Q: What does r²SCAN+D3(BJ)-ATM give for ordered Rb0.6Na0.4I [Immm]?
A: The volume is 40.7 Å³/atom.

Q: What does WC give for Ba3Au2Cd2As4 [P-3m1]?
A: The volume is 26.6 Å³/atom.

Task: estimate the PBEsol result for ordered RbAuSe0.5S1.5 [Amm2].
Answer: volume 26.8 Å³/atom

Q: What does LDA give for TaAl [P6_3/mmc]?
A: The volume is 16.5 Å³/atom.

Q: What does r²SCAN give for Cs2CoRhS4 [Imm2]?
A: The volume is 29.0 Å³/atom.

Task: estimate the PBEsol result for SrGaN [P4/nmm].
Answer: volume 18.2 Å³/atom

Q: What does HSE06 give for TlPd5As [P4/mmm]?
A: The volume is 16.4 Å³/atom.

Q: What does r²SCAN give for Mg3ZnO4 [R-3m] (-1.5% uniaxial strain along [0001])?
A: The volume is 9.3 Å³/atom.

Task: estimate the r²SCAN result for CaAl2TiO6 [R3].
Answer: volume 9.8 Å³/atom

Task: estimate the LDA result for Ga2AlSbAs2 [Cm].
Answer: volume 24.0 Å³/atom

Q: What does r²SCAN give for Ba2SrSc4O9 [R-3m]?
A: The volume is 14.2 Å³/atom.

Task: estimate the PBEsol+D3(BJ) result for MgAgCl3 [R-3] (+4.5% biaxial strain parallel to (0001)).
Answer: volume 21.0 Å³/atom

In experiments on B (R-3m) at ambient pressure, the volume is 7.32 Å³/atom (diffraction).
Q: What does PBEsol give for α-B (pressure: 2.5 GPa)?
A: The volume is 7.1 Å³/atom.

Task: estimate the PBEsol result for Ga2AlPN2 [P3m1].
Answer: volume 13.9 Å³/atom

Q: What does PBEsol give for ordered CdGe0.5Si0.5As2 [I-4] (pressure: 3 GPa)?
A: The volume is 23.3 Å³/atom.

Q: What does PBEsol give for CdZn2S2Se [I-4m2] (at 3 GPa)?
A: The volume is 21.2 Å³/atom.

Q: What does r²SCAN give for Sr3GeO5 [P-43m] (pressure: 15 GPa)?
A: The volume is 14.7 Å³/atom.

Experiment gives unstrained NaLuS2 (R-3m) a volume of 21.69 Å³/atom (300 K, diffraction).
Task: estimate the OFR2 result for NaLuS2 [R-3m] (-1.5% biaxial strain in the (0001) plane).
Answer: volume 20.5 Å³/atom

Task: estimate the PBE0 result for ordered In0.25Al0.75P0.75Sb0.25 [P3m1].
Answer: volume 23.8 Å³/atom

Q: What does HSE06 give for ordered ZnS0.5Se0.5 [I-42d] (-1% biaxial strain parallel to (110))?
A: The volume is 21.2 Å³/atom.

Task: estimate the BLYP result for ordered BaHf0.5Zr0.5P2 [P2/m].
Answer: volume 26.3 Å³/atom

Task: estimate the Stillinger-Weber (force field) result for ordered HgS0.5Te0.5 [P-4m2] (+2% biaxial strain parallel to (001)).
Answer: volume 29.5 Å³/atom

Q: What does r²SCAN give for ordered Mo0.75W0.25N2 [P-6m2]?
A: The volume is 9.5 Å³/atom.

Q: What does r²SCAN+D3(BJ) give for AlGaSnI6 [R3] (uniaxial strain ε = +0.5% along [1-100])?
A: The volume is 41.1 Å³/atom.